Calculated properties

Task: estimate the r²SCAN result for Ac₂MgSiN₄ (space group P2₁/m, No. 11).
Answer: calculated band gap 1.71 eV

Task: estimate the r²SCAN result for CeThO4 (space group R-3m).
Answer: crystal density 8.60 g/cm^3, signed distance to the hull of all other phases (positive above) 7 meV/atom and cohesion energy 7.50 eV per atom

Task: estimate the r2SCAN+rVV10 result for the (112) surface of TlInS2 (space group C2/c).
Answer: surface formation energy 0.42 J m-2

Task: estimate the HSE result for the indium gallium aluminum telluride InGaAl₂Te₆ (space group P1, No. 1).
Answer: calculated direct gap Eg^dir 1.86 eV, bandgap calculated with spin–orbit coupling (SOC) 1.36 eV, crystal density 4.96 g/cm^3 and signed distance to the hull of all other phases (positive above) 11 meV/atom

Task: estimate the r2SCAN+D3 result for the (001) facet of zirconium antimonide ZrSb₃ (space group P2₁/m, No. 11).
Answer: surface formation energy 0.23 J m-2

Q: What does r²SCAN give for Ba20OTe19 (space group P-1)?
A: The crystal density is 4.92 g/cm^3, the signed distance to the hull of all other phases (positive above) is 35 meV/atom and the cohesion energy is 4.29 eV per atom.

Q: What does r2SCAN+rVV10 give for SrAlSbO (space group P6₃mc, No. 186)?
A: The minimum directional electron effective mass is 0.20 m0, the m*e along the heaviest axis is 1.12 m0, the splitting between the lowest and next conduction bands at the conduction band minimum is 0.48 eV, the smallest splitting between the lowest and next conduction bands near the conduction band minimum is 0.25 eV, the magnitude of the exchange splitting of the conduction band edge is 0.00 eV and the mh* along the lightest direction is 0.39 m0.

Task: estimate the r2SCAN+rVV10 with independent particles and G0W0's gap, at long wavelengths result for Ga₅O₆N (space group C2/m, No. 12) (gap: G0W0, wavelength: 589, thickness: 500).
Answer: static refractive index in the independent-particle approximation 1.88 and long-wavelength birefringence in the independent-particle approximation 0.027

Task: estimate the r2SCAN+rVV10 result for Al3AsP2 (space group Cc).
Answer: ΔEf -0.68 eV per atom

Task: estimate the r²SCAN result for the (010) intermetallic Mn₂CoSn surface (space group Imm2, No. 44).
Answer: surface formation energy 1.29 J m-2

Task: estimate the r²SCAN result for the copper scandium tungsten oxide CuScW₂O₈ (space group C2/c, No. 15).
Answer: crystal density 7.36 g/cm^3, signed distance to the hull of all other phases (positive above) -3 meV/atom and cohesion energy 6.29 eV per atom

Task: estimate the HSE result for Ag2CdSiS4 (space group P21/c).
Answer: calculated band gap 2.35 eV
When Ag2CdSiS4 (Pmn21) is measured, the band gap is 2.56 eV (powder, diffuse reflectance).

Task: estimate the r²SCAN result for intermetallic W₂NiPt₃ (space group Pma2, No. 28).
Answer: mean atomic volume 14.5 Å^3/atom

Task: estimate the r²SCAN result for the (11-23) intermetallic TiTa₄Re₄Os surface (space group R-3m, No. 166).
Answer: surface formation energy 3.68 J m-2

Q: What does DD-r2SCANH with spin-orbit coupling give for the calcium molybdenum oxide Ca₃MoO₆ (space group P2₁/c, No. 14)?
A: The DD-r2SCANH minimum direct gap minus fundamental gap is 0.19 eV.

Q: What does HSE give for HfOS (space group P2₁3, No. 198)?
A: The calculated direct gap Eg^dir is 4.78 eV and the bandgap calculated with spin–orbit coupling (SOC) is 3.88 eV.

Task: estimate the r2SCANh result for Ba₃Ti₃O₆(BO₃)₂ (space group P-62m, No. 189).
Answer: calculated direct gap Eg^dir 3.91 eV, crystal density 5.03 g/cm^3 and signed distance to the hull of all other phases (positive above) 13 meV/atom

Q: What does r²SCAN give for the yttrium iron boride YFeB₂ (space group Pnma, No. 62)?
A: The ΔEf is -0.42 eV per atom.

Q: What does the study of adsorption in HSE06 (starting from r2SCAN's structures) give for the (100) facet of scandium indium aluminum oxide ScInAl₂O₆ (space group P2/m, No. 10)?
A: The DFT-HSE06 adsorption energy of atomic fluorine is 1.77 eV.

Task: estimate the r2SCAN+rVV10 result for the niobium oxide NbO (space group Pm-3m, No. 221).
Answer: net magnetic moment μ 0.00 μB/atom

Task: estimate the r²SCAN result for the (001) RbCa₃FeTa₃O₁₃ surface (space group P2₁, No. 4) (on: anion).
Answer: H adsorption energy at an anion site -1.55 eV

Q: What does r2SCAN+U give for the (001) surface of CoMn2AuO6 (space group C2/m) (on: cation) (remark: with the H2O and NH3 split)?
A: The adsorption energy difference (H₂O minus NH₃) at a metal or metalloid cation site is 0.76 eV.

Q: What does r²SCAN give for Li₃Ca₂PN₄ (space group C2/m, No. 12)?
A: The shear modulus of elasticity is 53 GPa and the E is 125 GPa.

Q: What does r²SCAN give for the lanthanum iron phosphide LaFe₄P₂ (space group P4₂/mnm, No. 136)?
A: The net magnetic moment μ is 1.51 μB/atom.